Computed values

At the DFT-PBE level, MnAlF<sub>5</sub> (space group #63) shows a cell volume per atom of 12.6 Å³/atom. As measured, it has a volume of 12.03 Å³/atom (diffraction).

According to r²SCAN+U, Cs7V2F11 (space group P-6) has a largest atomic magnetic moment of 2.19 μ_B, a saturation magnetization of 0.00 T and an energetic preference for ferromagnetism over the lowest-lying alternative ordering of -161 meV per magnetic atom.

At the DFT (r2SCAN) level, lutetium orthoaluminate (space group #74) shows a clamped-ion permittivity ε<sub>∞</sub> computed with the r2SCAN functional of 3.90.

At the PBEsol+DMFT at 600 K with a fixed double counting, paramagnetic level, Ti<sub>4</sub>Mn<sub>3</sub>Cu (space group #229) (double counting: fixed, kelvin: 600) shows a DMFT-calculated electronic gap of the paramagnet of 0.0 eV, a mass enhancement m*/m from DFT+DMFT of 1.4, a γ per formula unit (DMFT) of 37.3 mJ/(mol K²), a largest long-lived local moment along one axis in paramagnetic DMFT of 0.5 μ_B and a highest DMFT-calculated instantaneous local moment along the quantization axis of 1.98 μ_B.

At the r²SCAN+U+rVV10 level, Mn<sub>2</sub>F<sub>5</sub> (space group #15) shows a ρ of 3.71 g cm⁻³ and an E<sub>compound</sub> − E<sub>competing</sub> phases of 3 meV/atom. As measured, Mn2F5 (phase not stated) has a density of 3.93 g/cm³ (powder, X-ray density from the cell, X-ray diffraction).

According to DFT (r2SCAN), La<sub>3</sub>MgBi<sub>5</sub> (space group #193) has an enthalpy of formation of -0.87 eV atom⁻¹.

At the DFT (r2SCAN) level, Mo<sub>2</sub>IrB<sub>2</sub> (space group #58) (no spin) shows a bulk modulus of 326 GPa.

At the PBE+U level, bismuth chromite (space group #5) shows a largest atomic magnetic moment of 2.26 μ_B, a saturation magnetization of 0.37 T and an energetic preference for ferromagnetism over the lowest-lying alternative ordering of 3 meV per magnetic atom. As measured, BiCrO3 (C2/c) has a saturation moment per atom of 0.01 μB (in a saturating field, approximate weak net moment of antiferromagnet, below 120 K). As measured, BiCrO3 (monoclinic distorted perovskite, C2/c) has an ordered moment of 2.55 μB (powder, for Cr, neutron diffraction).